DFT results

Crystal & Symmetry & Case & Theory & Remark & Average volume per atom [Å³ per atom] & experimental value \\
\hline
ordered Tl$_{2}$S$_{0.5}$Se$_{0.5}$ & C2/m & (010) in-plane biaxial strain of -2.4% & r2SCAN+rVV10 & - & 29.9 & - \\
CaCoNiSi2 & P42/mmc & - & r2SCAN & - & 14.9 & - \\
lead fluoride PbF$_{4}$ & I-43m & at 2 gigapascals & LDA & doubtful & 12.1 & PbF4 (I4/mmm) at ambient pressure: volume 14.48 Å³/atom (diffraction) \\
lithium zirconium sulfide Li$_{4}$ZrS$_{4}$ & I-42m & - & PET-OMAD-S (machine-learned potential) & - & 21.4 & - \\
Ti4RuCo4Ni & P4/mmm & - & PBEsol & - & 12.4 & - \\
iron germanide FeGe$_{2}$ & P4/mmm & ferromagnetic (110) sheets with alternating magnetization & r2SCAN & - & 15.1 & - \\
Ti-Mo-Al compound Ti$_{5}$Mo$_{4}$Al & P4/mmm & - & PET-OMat-S (machine-learned potential) & - & 16.0 & - \\
C$_{2}$H$_{12}$Al$_{2}$N$_{2}$ & P2$_{1}$/c & - & rVV10 & - & 9.5 & - \\
palladium silicide PdSi & Pm-3m & - & HSE06 & - & 13.9 & PdSi (Pnma): volume 14.65 Å³/atom (diffraction) \\
Rb$_{2}$CuAgHfTe$_{4}$ & C222 & at 1 gigapascals & r2SCAN & - & 32.4 & - \\
K$_{2}$SF$_{2}$Cl$_{4}$ & I4/mmm & - & PBEsol & - & 22.7 & - \\
Pd4Mg3Al & P4/mmm & P4/mmm order with 33% unlike pairs & PBEsol & - & 15.2 & - \\
lithium nitride LiN$_{3}$ & R-3m & - & PBEsol & - & 10.9 & - \\
L21 MnCo$_{2}$Si & - & (111) in-plane biaxial strain of +2% & r2SCAN & - & 11.2 & unstrained MnCo2Si (Fm-3m): volume 11.09 Å³/atom (diffraction) \\
B20 CrGe & P213 & at 6 GPa & PBEsol & - & 12.6 & - \\
molybdenum aluminum nitride Mo$_{2}$AlN & P6$_{3}$/mmc & (11-20) in-plane biaxial strain of +2% & PBEsol & - & 12.8 & - \\